Task: estimate the r²SCAN+U result for Co2Fe3(BO3)5 (C2/c).
Answer: calculated direct gap Eg^dir 1.46 eV

Q: What does HSE06 give for Ba2Mg3F10 (C2/m)?
A: The calculated direct gap Eg^dir is 9.50 eV.

Q: What does HSE06 give for Ca2 O7 P2 (C2/c)?
A: The calculated direct gap Eg^dir is 7.37 eV.

Task: estimate the HSE06 result for tetragonal zircon BiVO4 (I41/amd).
Answer: calculated direct gap Eg^dir 3.87 eV, volumetric mass density 6.28 g/cm3 and decomposition energy ΔEd (compound minus competing phases) -62 meV per atom
When it is measured, the density is 6.25 g/cm³ (dreyerite, X-ray).

Task: estimate the HSE06 result for Cs2Mg2CoSb3O12 (P-1).
Answer: calculated direct gap Eg^dir 3.98 eV

Q: What does r²SCAN+rVV10 give for Bi2 Na6 O1 (C2/c)?
A: The calculated direct gap Eg^dir is 0.42 eV.

Task: estimate the HSE06 result for Mg4 Se3 Te1 (Pm3̄m).
Answer: calculated direct gap Eg^dir 2.02 eV and calculated band gap including spin-orbit coupling 1.82 eV

Q: What does HSE06 give for K3 Na1 O8 Ru2 (C2/c)?
A: The calculated direct gap Eg^dir is 2.59 eV.

Task: estimate the HSE06 result for Hf3 N4 O2 Ti1 (Ibca).
Answer: calculated direct gap Eg^dir 2.74 eV and calculated band gap including spin-orbit coupling 2.64 eV

Q: What does HSE06 give for Bi9VO16 (P-4)?
A: The calculated direct gap Eg^dir is 3.46 eV and the calculated band gap including spin-orbit coupling is 2.96 eV.

Task: estimate the HSE06 result for beta-TeO₂ (Pbca).
Answer: calculated direct gap Eg^dir 3.29 eV
When it is measured, the optical gap is 3.7 eV (optical absorption).

Q: What does HSE06 give for Bi3 O6 Sr2 (Imm2)?
A: The calculated direct gap Eg^dir is 1.92 eV, the calculated band gap including spin-orbit coupling is 1.79 eV, the volumetric mass density is 7.26 g/cm3 and the decomposition energy ΔEd (compound minus competing phases) is 25 meV per atom.

Q: What does HSE06 give for Ba1 I2 (Pnnm)?
A: The calculated direct gap Eg^dir is 5.00 eV and the volumetric mass density is 3.90 g/cm3.
As measured, Ba1 I2 (orthorhombic, Pnma) has a density of 5.15 g/cm³ (298 K).

Task: estimate the HSE06 result for La3 Li6 Te8 Tl1 (P3̄m1).
Answer: calculated direct gap Eg^dir 1.54 eV and calculated band gap including spin-orbit coupling 1.19 eV

Q: What does HSE06 give for alpha-Ag₃VO₄?
A: The calculated direct gap Eg^dir is 2.45 eV.

Q: What does HSE06 give for Cu1 Hf1 Hg1 Li1 O4 (P2/m)?
A: The calculated direct gap Eg^dir is 3.25 eV, the volumetric mass density is 7.99 g/cm3 and the decomposition energy ΔEd (compound minus competing phases) is 77 meV per atom.

Task: estimate the r²SCAN+rVV10 result for Lu2CdSe4 (Pnma).
Answer: calculated direct gap Eg^dir 2.20 eV

Q: What does HSE06 give for Ac1 Ir1 Se3 (Pnma)?
A: The calculated direct gap Eg^dir is 1.19 eV and the calculated band gap including spin-orbit coupling is 1.12 eV.

Q: What does HSE06 give for Se5 Sn2 Sr3 (C2/m)?
A: The calculated direct gap Eg^dir is 2.25 eV and the calculated band gap including spin-orbit coupling is 2.11 eV.

Q: What does HSE06 give for NaTaTe2 (P63/mmc)?
A: The calculated direct gap Eg^dir is 1.13 eV and the calculated band gap including spin-orbit coupling is 0.58 eV.

Task: estimate the HSE06 result for Ac1 Mg3 Sb3 (R3̄).
Answer: calculated direct gap Eg^dir 1.88 eV and calculated band gap including spin-orbit coupling 1.15 eV

Task: estimate the HSE06 result for Mg4 O5 V1 (R3̄m).
Answer: calculated direct gap Eg^dir 3.44 eV

Task: estimate the HSE06 result for La₂Sn₂O₇ pyrochlore.
Answer: calculated direct gap Eg^dir 4.40 eV and calculated band gap including spin-orbit coupling 4.38 eV
When it is measured, the band gap is 4.5 eV (pyrochlore) and the optical gap is 3.93 eV (cubic, hydrothermal powder, 13 nm crystallites, from absorption edge, UV-vis diffuse reflectance).

Task: estimate the HSE06 result for Ba2 S2 Se2 Zr1 (I4/mmm).
Answer: calculated direct gap Eg^dir 1.20 eV and calculated band gap including spin-orbit coupling 1.09 eV

Task: estimate the HSE06 result for Ca2 N6 Na1 Sb2 Sc1 (C2/m).
Answer: calculated direct gap Eg^dir 2.98 eV and calculated band gap including spin-orbit coupling 2.98 eV

Task: estimate the HSE06 result for ZnWO4 (P2/c).
Answer: calculated direct gap Eg^dir 4.44 eV

Q: What does r²SCAN give for LaY3Hf3N8 (Cmc21)?
A: The calculated direct gap Eg^dir is 1.08 eV.

Q: What does HSE06+D3 give for beta-GeSe2 (P21/c)?
A: The calculated direct gap Eg^dir is 2.44 eV, the volumetric mass density is 4.61 g/cm3 and the decomposition energy ΔEd (compound minus competing phases) is 17 meV per atom.
Experimentally, it has a band gap of 2.5 eV (crystalline) and a density of 4.39 g/cm³ (layered, α-GeS2 type).

Q: What does HSE06 give for CmZrO₄ (Fd3̄m)?
A: The calculated direct gap Eg^dir is 1.22 eV.

Q: What does HSE06 give for O3 Sc2 (R3̄c)?
A: The calculated direct gap Eg^dir is 6.19 eV, the volumetric mass density is 3.94 g/cm3 and the decomposition energy ΔEd (compound minus competing phases) is 40 meV per atom.
Measurements on O3 Sc2 (cubic, Ia-3) find a band gap of 6.0 eV and a density of 3.864 g/cm³ (298 K).

Q: What does HSE06 give for Cd1 Ge1 Te4 Tl2 (I4̄2m)?
A: The calculated direct gap Eg^dir is 0.77 eV and the calculated band gap including spin-orbit coupling is 0.60 eV.

Task: estimate the HSE06 result for I6 K4 Mg1 (R3̄c).
Answer: calculated direct gap Eg^dir 4.59 eV